Simulation summary

According to TASK, CuGeP2 (I-42d) (+2% biaxial strain in the (001) plane, other dimensions held) has a DOS within ~0.2 eV of E_F of 0.497 states/eV per atom.
At the LDA level, Ga2In2P3Sb (R3m) shows a DOS within ~0.2 eV of E_F of 0.032 states/eV per atom.
At the HSE12s level, Ag2CoCu (P4/mmm) shows a DOS within ~0.2 eV of E_F of 0.293 states/eV per atom, a spin polarization near the Fermi level of -16.89 % and a maximum spin magnetic moment on a single atom of 2.665 μB.
At the optB88-vdW level, WMoGe2Si2 (Cm) shows a DOS within ~0.2 eV of E_F of 0.142 states/eV per atom.
According to optB88-vdW, B11 CuTi (-3% biaxial strain in the (110) plane) has a DOS within ~0.2 eV of E_F of 0.585 states/eV per atom, a ⟨v_F⟩ of 3.944 10⁵ m/s, an E_strained − E_unstrained of 23.03 meV per atom and an average in-plane stress (tensile positive) of -9.118 GPa.
According to LDA, HfRu3Zr2 (P4/mmm) (-3% uniaxial strain along [001]) has a DOS within ~0.2 eV of E_F of 0.324 states/eV per atom.
According to PBEsol, AsS2Sc3 (P-3m1) has a DOS within ~0.2 eV of E_F of 0.434 states/eV per atom, a G_VRH of 60.09 GPa, an E_Hill of 150.8 GPa, a stiffness matrix element C11 of 177.7 GPa, a stiffness matrix element C12 of 54.61 GPa and a stiffness matrix element C13 of 74.86 GPa.
At the PBEsol level, FeNi4 (Immm) shows a DOS within ~0.2 eV of E_F of 1.176 states/eV per atom, a spin polarization near the Fermi level of -71.79 %, a G_VRH of 106.3 GPa, an E_Hill of 275.3 GPa, a maximum spin magnetic moment on a single atom of 2.667 μB and an isotropic Poisson ratio (VRH) of 0.295.
According to r2SCAN, Ga2PdRh3 (P-3m1) has a DOS within ~0.2 eV of E_F of 0.638 states/eV per atom.
According to LDA, NiRh2Ta (P4/mmm) has a DOS within ~0.2 eV of E_F of 0.825 states/eV per atom and a ⟨v_F⟩ of 2.839 10⁵ m/s.
At the LDA level, IrNiTiZn (I-4m2) shows a DOS within ~0.2 eV of E_F of 0.378 states/eV per atom and a ⟨v_F⟩ of 5.093 10⁵ m/s.
According to PBEsol, YGa2Si2 (P-3m1) has a DOS within ~0.2 eV of E_F of 0.283 states/eV per atom, a G_VRH of 40.56 GPa, an E_Hill of 104.3 GPa, a stiffness matrix element C11 of 132.6 GPa, a stiffness matrix element C12 of 64.47 GPa and a stiffness matrix element C13 of 56.20 GPa.
According to PBEsol, C2Y3 (P-3m1) has a DOS within ~0.2 eV of E_F of 0.448 states/eV per atom, a free-carrier plasma energy averaged over all directions of 2.225 eV, a bare in-plane plasma frequency ω_p,ab of 2.626 eV, an ω_p ∥ c of 1.030 eV, a directionally averaged resistivity–mean free path product of 31.85 10⁻¹⁶ Ω m² and an in-plane ρλ product of 23.18 10⁻¹⁶ Ω m².
According to r2SCAN+SOC, SrInN (P4/nmm) has a DOS within ~0.2 eV of E_F of 0.163 states/eV per atom.
According to PBEsol, KAu2 (Imma) has a DOS within ~0.2 eV of E_F of 0.229 states/eV per atom, a G_VRH of 15.88 GPa, an E_Hill of 43.18 GPa, an isotropic Poisson ratio (VRH) of 0.359, an aggregate compressional wave velocity V_P of 2.718 km/s and a transverse elastic wave velocity in the polycrystal of 1.274 km/s.
In the lab, CoFe0.5Al0.5 (Pm-3m) shows an ordered moment of 2.68 μB (film, 10 nm, for Fe, 300 K, XMCD sum rules). At the HSE06 level, L21 AlCo2Fe (-2% biaxial strain in the (001) plane) shows a DOS within ~0.2 eV of E_F of 0.225 states/eV per atom, a spin polarization near the Fermi level of 25.40 %, a maximum spin magnetic moment on a single atom of 3.156 μB, an E_strained − E_unstrained of 7.179 meV per atom and an average in-plane stress (tensile positive) of -5.971 GPa.
At the WC level, Ru3V2 (I4/mmm) shows a DOS within ~0.2 eV of E_F of 0.835 states/eV per atom.
At the LDA level, anti-CdI2-type dititanium oxide (P-3m1) (+1% uniaxial strain along [1-100]) shows a DOS within ~0.2 eV of E_F of 0.359 states/eV per atom, a ⟨v_F⟩ of 3.792 10⁵ m/s, an E_strained − E_unstrained of 0.986 meV per atom and a uniaxial tensile stress (negative in compression) of 2.746 GPa.
According to r2SCAN, GaIrRhZn (F-43m) (+1.5% biaxial strain in the (110) plane) has a DOS within ~0.2 eV of E_F of 0.243 states/eV per atom, a ⟨v_F⟩ of 9.246 10⁵ m/s, an E_strained − E_unstrained of 7.041 meV per atom and an average in-plane stress (tensile positive) of 5.374 GPa.
In experiments on unstrained FePt3 (Cu3Au type, Pm-3m), the ordered moment is 3.3 μB (for Fe, 0 K, saturation moment). According to PBEsol, L12 FePt3 (Pm-3m) (-1.6% biaxial strain in the (001) plane) (remark: not the ground state) has a DOS within ~0.2 eV of E_F of 1.175 states/eV per atom, a ⟨v_F⟩ of 3.079 10⁵ m/s, a spin polarization near the Fermi level of -40.66 %, a maximum spin magnetic moment on a single atom of 3.235 μB, an E_strained − E_unstrained of 8.159 meV per atom and an average in-plane stress (tensile positive) of -5.815 GPa.
At the r2SCAN level, Fe5Ni (P4/mmm) (+3% uniaxial strain along [001], other dimensions held) (remark: not the ground state) shows a DOS within ~0.2 eV of E_F of 0.662 states/eV per atom, a spin polarization near the Fermi level of -59.61 %, a maximum spin magnetic moment on a single atom of 2.921 μB, an E_strained − E_unstrained of 8.293 meV per atom and a uniaxial tensile stress (negative in compression) of 7.681 GPa.
According to PBEsol, AlCu4W (Cmmm) has a DOS within ~0.2 eV of E_F of 0.528 states/eV per atom, a G_VRH of 53.18 GPa, an E_Hill of 145.2 GPa, a free-carrier plasma energy averaged over all directions of 4.469 eV, a directionally averaged resistivity–mean free path product of 10.83 10⁻¹⁶ Ω m² and an isotropic Poisson ratio (VRH) of 0.366.
At the LDA (VWN) level, In2Ni (Fm-3m) (-1% biaxial strain in the (001) plane) shows a DOS within ~0.2 eV of E_F of 0.440 states/eV per atom and a ⟨v_F⟩ of 9.711 10⁵ m/s.
At the vdW-DF-cx level, LiSe2Y (P4/mmm) (on the lattice of LiYS2) shows a DOS within ~0.2 eV of E_F of 0.125 states/eV per atom.
At the HSEsol+SOC level, ordered Ta1.5Nb1.5Ir (R32) shows a DOS within ~0.2 eV of E_F of 0.325 states/eV per atom.
According to WC, HfNb5 (C2/m) (-1.5% uniaxial strain along [100]) has a DOS within ~0.2 eV of E_F of 1.476 states/eV per atom.
At the r2SCAN level, CuS2Sn (Pmna) shows a DOS within ~0.2 eV of E_F of 0.454 states/eV per atom.
According to PBEsol+SOC, Pt2RhSn (P4/mmm) has a DOS within ~0.2 eV of E_F of 0.620 states/eV per atom.
According to LDA, Ti4InN2S (P-6m2) has a DOS within ~0.2 eV of E_F of 0.528 states/eV per atom.
According to LDA (VWN), ZrNi2Si2 (I4/mmm) (+0.75% uniaxial strain along [001]) has a DOS within ~0.2 eV of E_F of 0.596 states/eV per atom.
At the r2SCAN level, Mg2PtCu (Fm-3m) shows a DOS within ~0.2 eV of E_F of 0.297 states/eV per atom, a ⟨v_F⟩ of 10.71 10⁵ m/s, a free-carrier plasma energy averaged over all directions of 7.787 eV and a directionally averaged resistivity–mean free path product of 8.937 10⁻¹⁶ Ω m².
At the HSE06 level, InMgPt2 (Cmcm) shows a DOS within ~0.2 eV of E_F of 0.210 states/eV per atom.